Calculated properties

PBEsol predicts that LaRhSb [P-62m] has a density ρ of 9.024 g/cm³, a mean nearest-neighbour distance of 2.903 Å, a unit-cell parameter a of 7.502 Å, a unit-cell edge length c of 4.118 Å and a mean Sb–neighbor distance (12 nearest neighbors) of 3.166 Å.
Experimentally, the (110) surface of GaP (F-43m) has an ionisation energy of 6.01 eV ((110) face). SCAN gives the zinc-blende GaP (110) surface (film thickness 5.8 Å) an ionization potential of 5.65 eV.
Experimentally, WSSe (P3m1) has an optical gap of 1.84 eV (film, 1 layer, photoluminescence band centre). GLLB-SC gives a 2D sheet of 2H-WSSe (layer count 1) a calculated bandgap of 2.45 eV.
PBE predicts that the SnSi₃ (100) surface [Fmm2, No. 42] (H-passivated thin film, t = 8.1 Å) has a nucleus-to-nucleus film thickness excluding hydrogen atoms of 6.185 Å and a minimum interatomic distance excluding H atoms of 2.351 Å.
HSE06@PBE gives a 2D sheet of MgH₄ZnO₄ [P2/m, No. 10] (layer count 2) a conduction band minimum below the vacuum level of 1.03 eV.
PBEsol gives a (001) surface slab of MgTe (≈12 Å thick, Te → Se substitution at the outermost Te sites) an ionization potential of 4.89 eV.
PBEsol gives the Ga₃P₂Sb (010) surface [Imm2, No. 44] (film thickness 18.2 Å) an ionization potential of 4.58 eV.
PBEsol predicts that the ScInN₂ (110) surface [P4/mmm, No. 123] (film thickness 9.1 Å) has an ionization potential of 3.87 eV.
PBEsol predicts that the (100) surface of Ag3Al [Pmmn] (6.9 Å film) has a surface energy σ of 1.06 J m-2.
PBE+D3(BJ) predicts that a sheet of NdLaBr4 [C2/m] (1 layer) has a net magnetic moment μ of 0.72 μB per atom.
HSE06 predicts that Mg4CdO5 [Immm] has a calculated bandgap of 3.72 eV.
PBEsol predicts that a neutral gallium-on-arsenic antisite defect (Ga_As) (site 2 of 6) in In₃GaAl₂As₆ [P3m1, No. 156] (supercell size: 36 atoms) (remark: doubtful) has a total magnetic moment per cell of 0.222 μ_B and a largest atomic spin magnetic moment of 0.021 μ_B.
r²SCAN+D3(BJ) gives a 2D sheet of In₆Te₃Se₂S (remark: doubtful) a conduction band minimum below the vacuum level of 4.07 eV.
LDA gives ScInAlGaO₆ [R3, No. 146] (remark: doubtful: it includes the strain energy of another functional's geometry) a mixing energy relative to ScInGa₂O₆ and ScInAl₂O₆ in the R3 structure of -0.750 meV per atom.
PBEsol gives YScInN₃ [Imm2, No. 44] (remark: without LO-TO splitting) a highest-frequency Γ mode without LO–TO splitting of 532 cm^-1.
PW91 predicts that the MnNbAs₂ (112̄0) surface [P3̄m1, No. 164] (film thickness 6.8 Å) has a calculated bandgap of 0.00 eV.
PBE gives the Ta₂WN₃ (101̄0) surface [P6̄2m, No. 189] (film thickness 13.4 Å) a density of states within about 0.2 eV of the Fermi energy of 0.383 states/eV per atom.
RPBE predicts that the (100) surface of FePdSi2 [P21] (13.9 Å film) (remark: doubtful: it includes the strain energy of another functional's geometry) has a surface energy σ of 0.89 J m-2.
PET-OMAD-S (machine-learned potential) predicts that MgZnO₂ [P3m1, No. 156] has a volume per atom of 11.9 Å^3/atom.
PBE predicts that a 2D sheet of BiSbSeS₂ has a formation energy of -0.29 eV per atom.
When ZnO (F-43m) is measured, the band gap is 3.27 eV (zinc blende). r2SCAN gives zinc-blende ZnO a calculated bandgap of 1.10 eV.
revPBE predicts that the HgZnS₂ (112̄0) surface [P3m1, No. 156] (film thickness 7.9 Å) has an ionization potential of 5.82 eV.
rev-vdW-DF2 predicts that Sc2SeTe2 [R-3m] has a volume per atom of 27.0 Å^3/atom.
PBEsol gives BaSrZn₂O₂S₂ [Amm2, No. 38] a volume per atom of 18.0 Å^3/atom.
PBEsol gives the CuBi₂ (101) surface [I4/mcm, No. 140] (film thickness 11.0 Å) a surface energy σ of 0.41 J m-2.
r²SCAN+D3(BJ) gives a neutral sulfur vacancy (V_S) (site 3 of 4) in NbW₂MoS₈ [P6̄m2, No. 187] (supercell size: 36 atoms) an average outward movement of the atoms coordinating the defect site of -0.030 Å and a greatest distance moved by any host atom of 0.046 Å.
PET-OMat-S (machine-learned potential) predicts that Co₃Ni₂Si₁₀ [C2/m, No. 12] has a volume per atom of 12.9 Å^3/atom.
HSE06@PBE predicts that CaAl₂Ga₂O₇ [P1̄, No. 2] has a calculated bandgap of 4.88 eV.
PBEsol gives the ZrTaSi₄ (110) surface [F222, No. 22] (film thickness 6.4 Å) a density of states within about 0.2 eV of the Fermi energy of 0.581 states/eV per atom.
PBEsol gives a neutral magnesium vacancy (V_Mg) in KNaMg₂As₂ [P4mm, No. 99] (supercell size: 24 atoms) (remark: doubtful) a total magnetic moment per cell of 0.224 μ_B and a largest atomic spin magnetic moment of 0.029 μ_B.
In the lab, ZnCO3 (R-3c) shows a volume of 9.39 Å³/atom (diffraction). PBE+D3 gives smithsonite (ZnCO₃) a volume per atom of 9.7 Å^3/atom.
PBE predicts that Zr₂VCoH₆ [Amm2, No. 38] has a unit-cell parameter a of 4.430 Å, a lattice parameter b of 3.578 Å, a unit-cell edge length c of 10.58 Å, a density ρ of 5.907 g/cm³, a mean nearest-neighbour distance of 1.788 Å and a min. internuclear distance of 1.588 Å.